Computed values

According to r2SCAN, Zn5Co4 [I4/mmm, No. 139] has a magnetic moment of 0.00 μB/atom. According to r2SCAN, Mo2WN [Cmcm, No. 63] has a magnetic moment of 0.00 μB/atom. According to r2SCAN+rVV10, CrAlScFeTe6 [Cm, No. 8] has a magnetic moment of 0.30 μB/atom. At the HSE06 level, ThRa2O4 [Pbca, No. 61] shows a magnetic moment of 0.00 μB/atom. At the r2SCAN+U level, TiGa3O6 [C2/m, No. 12] shows a magnetic moment of 0.00 μB/atom. According to r2SCAN, InPt2Cs [C2/c, No. 15] has a magnetic moment of 0.00 μB/atom. According to r2SCAN, CuTa2B2 [Cmmm, No. 65] has a magnetic moment of 0.00 μB/atom. At the r2SCAN level, LaHfNbO5 [R-3m] shows a magnetic moment of 0.00 μB/atom. According to r2SCAN, Ba2WPN5 [P21/m] has a magnetic moment of 0.00 μB/atom. According to r2SCAN+rVV10, Cu3BiO4 [P21/c, No. 14] has a magnetic moment of 0.00 μB/atom. At the r2SCAN+U level, Li4Pb3Ni3Nb2O16 [P1] shows a magnetic moment of 0.00 μB/atom. At the r2SCAN+U level, PdTiO2 [I-4] shows a magnetic moment of 0.00 μB/atom. According to r2SCAN+rVV10, ordered Hg0.5Zn0.5Se [R3m, No. 160] has a magnetic moment of 0.00 μB/atom. At the HSE06 level, KTlBr4 [Pnna] shows a magnetic moment of 0.00 μB/atom. At the r2SCAN level, MnPtSb [F-43m] shows a magnetic moment of 1.39 μB/atom. In the lab, it shows a saturation moment per atom of 1.38 μB. According to r2SCAN, SrC2 [C2/m, No. 12] has a magnetic moment of 0.00 μB/atom.